Computed values

Formula & Space group & System & Method & Remark & Magnetic moment [μB per atom] & lab value \\
\hline
Ag2ZnVTe4 & I-4 & - & HSE06 & - & 0.12 & - \\
double perovskite La2FeCoO6 & #148 & - & HISS & - & 0.50 & - \\
Fe2Co3Ge & #164 & uniaxial [0001] strain of -2% & r2SCAN+rVV10 & - & 1.82 & - \\
CuCrO2 & #63 & uniaxial [100] strain of +3% & HSE06 & - & 0.00 & - \\
NaMoTl2F6 & #225 & - & r2SCAN+rVV10 & - & 0.30 & - \\
ScPdCoIn & F-43m & - & rev-vdW-DF2+SOC & - & 0.22 & - \\
VS2 & #194 & - & rVV10 & - & 0.23 & - \\
YCo4Ga & #216 & - & rMS-RPBEl & - & 0.73 & YCo4Ga (alloy, P6/mmm): saturation moment per atom 0.7167 μB (4 K, magnetisation to 9 T) \\
ZrV2S4Se2 & #164 & under biaxial strain of -2.25% in the (0001) plane, other dimensions fixed & HSE06 & - & 0.22 & - \\
Cu2MnZrSe4 & #42 & - & PBEsol+SOC & - & 0.00 & - \\
MnSe2 & P63/mmc & - & optB88-vdW & not the ground state & 0.65 & MnSe2 (P-3m1): saturation moment per atom 1.3 μB (monolayer, film, approximate, MBE-grown on GaSe-seeded GaAs) \\
BaSr2NiO4 & #15 & - & SOGGA & - & 0.25 & - \\
VZrTaO6 & P42nm & - & HSE06 & - & 0.22 & - \\
FeIr2Mg3 & #123 & - & MS2 & not the ground state & 0.49 & - \\
MnFe2Si & #225 & under biaxial strain of +1.6% in the (110) plane, other dimensions fixed & PBEsol+SOC & - & 0.75 & unstrained MnFe2Si (L2_1, Fm-3m): saturation moment per atom 0.583 μB \\
MnPb2 & I4/mcm & +3% shear strain between [110] and [001] & MS1 & - & 0.00 & - \\
Y2TiNbSi2 & #115 & - & optB88-vdW & - & 0.00 & - \\
MnZn3Te4 & P-42m & +0.8% biaxial strain in the (110) plane & LDA & - & 0.00 & - \\
CoNi2 & #139 & biaxial ε∥ = -1%, (001) plane & optB88-vdW & - & 0.97 & - \\
wolframite-type NiMoO4 & - & biaxial ε∥ = -3%, (001) plane & TASK & not the ground state & 0.33 & - \\
TaV3CN3 & #99 & lattice fixed to that of TaNb3CN3 & r²SCAN & doubtful & 0.31 & - \\
TiVMo2O6 & R3 & +1.2% biaxial strain in the (0001) plane & GAM & - & 0.40 & - \\
Cu3Au-type MnPt3 & - & biaxial ε∥ = -1%, (111) plane & SCAN & - & 1.13 & unstrained MnPt3 (Cu3Au type, Pm-3m): saturation moment per atom 1.03 μB (77 K) \\
Co8Sn & #139 & - & r²SCAN & - & 1.56 & - \\
Heusler TaCo2Al & - & - & LDA & - & 0.28 & saturation moment per atom 0.375 μB (L2_1) \\
Cu2Sb-type MnAlGe & - & biaxial ε∥ = +2%, (110) plane & rev-vdW-DF2 & - & 0.65 & unstrained MnAlGe (Cu2Sb type, P4/nmm): saturation moment per atom 0.567 μB \\
MnFeS2 & #115 & - & N12-SX & doubtful & 0.25 & - \\
ZrMoSi6 & #123 & - & PBEsol & - & 0.03 & - \\
V2Cu3Pd3 & #21 & - & HSE03 & not the ground state & 0.68 & - \\
TiFeNiAl & #216 & biaxial ε∥ = +1.5%, (001) plane & WC & - & 0.12 & - \\
NiCo2In3 & P4/mmm & - & AM05 & - & 0.15 & - \\
ZrNiCuZn & #216 & lattice fixed to that of TiNiCuZn & HISS & - & 0.09 & - \\